- PdCo (R-3m): DFT-r2SCAN (remark: not the ground state) ρ$_{calc}$ 10.29 g/cm3, average nearest-neighbor distance ⟨d$_{NN}$⟩ 2.643 angstrom, unit-cell parameter a 2.682 angstrom, c-axis lattice parameter 12.85 angstrom, average distance from the Pd site to its 12 nearest neighbors 2.662 angstrom
- Tl2CO3 (P63/mcm): DFT-r2SCAN electron effective mass m* 0.37 m_0
- Ni$_{5}$Fe (No. 164), at 8 GPa: WC D(E) averaged from about 0.2 eV below to about 0.2 eV above E$_{F}$ 1.327 states/eV per atom, spin polarisation of the electronic states near the Fermi level -73.76 %, highest spin moment of any atom 2.557 μB
- Al$_{4}$Se$_{3}$S (No. 156), on the lattice of Ga4Se3S: r²SCAN+D3(BJ) calculated E$_{g}$ 1.36 eV
- InSc$_{7}$N$_{8}$ (No. 12): DFT-r2SCAN (remark: doubtful: it includes the strain energy of another functional's geometry) E$_{form}$ -1.90 eV per atom
- AlGa$_{2}$PAs$_{2}$ (No. 44), +1.2% uniaxial strain along [001]: HSE06@PBE calculated minimum direct energy gap 1.763 eV
- Sn$_{4}$Au$_{3}$InCu$_{4}$ (No. 99), -0.8% biaxial strain in the (001) plane: DFT-PBE (remark: doubtful) strain energy 1.059 meV per atom
- Zn$_{2}$Mg$_{3}$S$_{5}$ (No. 71): HSE06@PBE calculated minimum direct energy gap 2.357 eV
- BiSb$_{3}$Se$_{3}$Te$_{3}$ (No. 160): PET-MAD-S 1.6+D3(BJ) (machine-learned potential) (remark: without LO-TO splitting) ω$_{max}$(Γ) 194 cm⁻¹
- HgIr$_{3}$N (No. 221): MS2 (remark: doubtful: it includes the strain energy of another functional's geometry) E$_{form}$ 0.83 eV per atom
- Co$_{3}$Fe$_{3}$Si$_{2}$ (No. 160), +0.5% biaxial strain in the (0001) plane: BLYP magnetization M 1.30 μB/atom [measured: unstrained Fe1.5Co1.5Si (alloy, Fm-3m): saturation moment per atom = 1.405 μB (1.8 K, SQUID magnetometry)]
- VZrSe$_{4}$ (No. 123): DFT-PBEsol (remark: doubtful) D(E) averaged from about 0.2 eV below to about 0.2 eV above E$_{F}$ 0.469 states/eV per atom, spin polarisation of the electronic states near the Fermi level 50.07 %